DFT results

BaAgP (P63/mmc)
functional: DFT (PBEsol)
volume per atom: 25.2 A^3/atom
experimental value: volume 25.76 Å³/atom (diffraction)

AuBr (C2/m, no. 12), in the AuI lattice
functional: DFT-LDA
calculated E_g (direct): 0.747 eV

Sn₅GeSi₃C (Cm, no. 8), under 0.5 GPa
functional: optB88-vdW
volume per atom: 25.8 A^3/atom

Pt₇CoGe₂ (Cm, no. 8)
functional: HSE06 hybrid DFT
calculated VBM–CBM gap: 0.00 eV

Cu₂SrP₄ (I4/mmm, no. 139)
functional: r2SCAN meta-GGA
phonon-limited in-plane resistivity ρ_ab at 300 K: 59.47 μΩ cm
phonon-induced electrical resistivity in the c direction at 300 K: 90.35 μΩ cm
electron-phonon coupling constant λ: 0.471
electronic mean free path ℓ at 300 K: 7.663 nm

KSrAs (F-43m), on the lattice of KSrP
functional: GW (G0W0@HSE06)
calculated VBM–CBM gap: 2.32 eV

alpha-PtO₂ (P3̄m1, no. 164)
functional: LDA+U
remark: doubtful: it relaxed to a cell whose proportions differ from the given one's by over 8%; without LO-TO splitting
highest optical phonon frequency at Γ: 579 cm-1
experimental value: highest zone-centre phonon 560 cm⁻¹ (α, Eg, highest of Raman-active modes only, Raman scattering)

Al₃Ti₂ (P4/m, no. 83)
functional: EAM (force field)
G_H: 20.79 GPa
Hill Young's modulus E_H: 54.92 GPa
C11: 87.93 GPa
C12: 45.11 GPa
C13: 39.45 GPa
C33: 54.09 GPa

VGe₂ (P6₂22, no. 180)
functional: MACE-MPA-0 (machine-learned potential)
formation enthalpy: -0.16 eV/atom

ordered Ge₀.₇Si₀.₃ (R3m, no. 160)
functional: DFT (PBEsol)
lattice parameter a: 3.957 Å
cell length c: 48.39 Å
calculated density: 4.500 g cm⁻³
mean NN distance: 2.405 Å

rocksalt TaC (Fm3̄m, no. 225), under uniaxial strain of +3% in the [110] direction
functional: DFT (PBEsol)
remark: doubtful
strain energy: 13.76 meV per atom

KBe2BO3F2 (R32), -0.75% biaxial strain in the (10-10) plane
functional: MN12-SX
calculated E_g (direct): 7.738 eV
experimental value: unstrained KBe2BO3F2 (R32): optical gap 8.45 eV (UV absorption edge)

Zn₂RbBO₃Cl₂ (R32, no. 155), under 1.5 GPa
functional: DD-RSH-CAM+SOC
calculated E_g (direct): 8.645 eV

ordered VSe₀.₂₅S₁.₇₅ (R3m, no. 160)
functional: rVV10
bulk modulus: 42 GPa

Ni₃CoAgNb (R3m, no. 160)
functional: MACE-MPA-0 (machine-learned potential)
formation enthalpy: -0.08 eV/atom

MgPt₃ (Pm3̄m, no. 221)
functional: PET-OMat-S (machine-learned potential)
volume per atom: 15.5 A^3/atom
experimental value: MgPt3 (P4/mmm): volume 14.00 Å³/atom (diffraction)

ZnCu₂GeTe₄ (I4̄, no. 82), +0.5% biaxial strain parallel to (110)
functional: r2SCAN meta-GGA
wavenumber of the lowest-lying optical phonon at the Brillouin zone centre (negative if imaginary): 56.94 cm-1

CuSiO3 (Pmma), +3% uniaxial strain along [010], other dimensions held
functional: r2SCAN+D3(BJ)
remark: not the ground state
calculated VBM–CBM gap: 1.38 eV
experimental value: unstrained CuSiO3 (dehydrated dioptase, R-3): band gap 3.52 eV (powder, 300 K, UV-VIS reflectance)

MgY2O4 (Imma)
functional: DFT (PBEsol)
bulk modulus: 132 GPa

Cu₂SiO₄ (I4̄2d, no. 122)
functional: r2SCAN meta-GGA
remark: doubtful
wavenumber of the lowest-lying optical phonon at the Brillouin zone centre (negative if imaginary): 33.54 cm-1

Ni₃CoFe₈ (C2/m, no. 12)
functional: SevenNet-l3i5 (machine-learned potential)
formation enthalpy: -0.07 eV/atom

NaTaF6 (Fm-3m)
functional: MS-B86bl
remark: doubtful
average electron effective mass: 9.13 m_e

W₃Ta₂HfC₆ (P4mm, no. 99)
functional: r2SCAN meta-GGA
calculated density: 14.77 g cm⁻³
mean NN distance: 2.195 Å
lattice parameter a: 3.138 Å
cell length c: 13.29 Å
average nearest-neighbor distance at the 6-coordinate W site: 2.213 Å

ZnAgRbO₂ (I4mm, no. 107), in the RbKZnO₂ lattice
functional: HISS
calculated VBM–CBM gap: 2.20 eV

ZrWC₂ (P6̄, no. 174), in the WTiC₂ lattice
functional: MS-PBEl
electronic density of states near the Fermi level (within about 0.4 eV): 0.505 states/eV per atom

Mg₄KSb₃ (R3̄m, no. 166), under biaxial strain of +3% in the (0001) plane, other dimensions fixed
functional: HSE06 hybrid DFT
remark: without LO-TO splitting
highest optical phonon frequency at Γ: 303 cm-1

La4ZnIn (P4/mmm)
functional: PET-MAD-S 1.6 (machine-learned potential)
G_H: 9.44 GPa
Hill Young's modulus E_H: 24.83 GPa
C11: 44.17 GPa
C12: 29.62 GPa
C13: 23.71 GPa
C33: 18.67 GPa

NaAlSnTe2Se2 (C2)
functional: HSE06 hybrid DFT
remark: doubtful: it includes the strain energy of another functional's geometry
mixing energy relative to NaAlSnSe₄ and NaAlSnTe₄ in the I4̄ structure: 0.051 meV per atom

Au₂Cs₂TeSe₅ (C2, no. 5)
functional: r2SCAN meta-GGA
calculated density: 5.737 g cm⁻³
mean NN distance: 2.670 Å
lattice parameter a: 6.731 Å
cell length b: 13.73 Å
cell length c: 7.819 Å
β (conventional cell): 108.8 °

SnAg₂BaS₄ (I222, no. 23), under uniaxial strain of -2.4% in the [010] direction
functional: B1WC
calculated VBM–CBM gap: 1.35 eV
experimental value: unstrained SnAg2BaS4 (orthorhombic, I222): band gap 1.88 eV (single crystal)

wurtzite BeTe (P63mc), +0.75% biaxial strain in the (11-20) plane
functional: GW (G0W0@r2SCAN)
calculated VBM–CBM gap: 3.22 eV
experimental value: unstrained BeTe (F-43m): band gap 2.8 eV

Ti₂NbZrSi₄ (Pm, no. 6)
functional: PET-OMAD-S (machine-learned potential)
volume per atom: 15.4 A^3/atom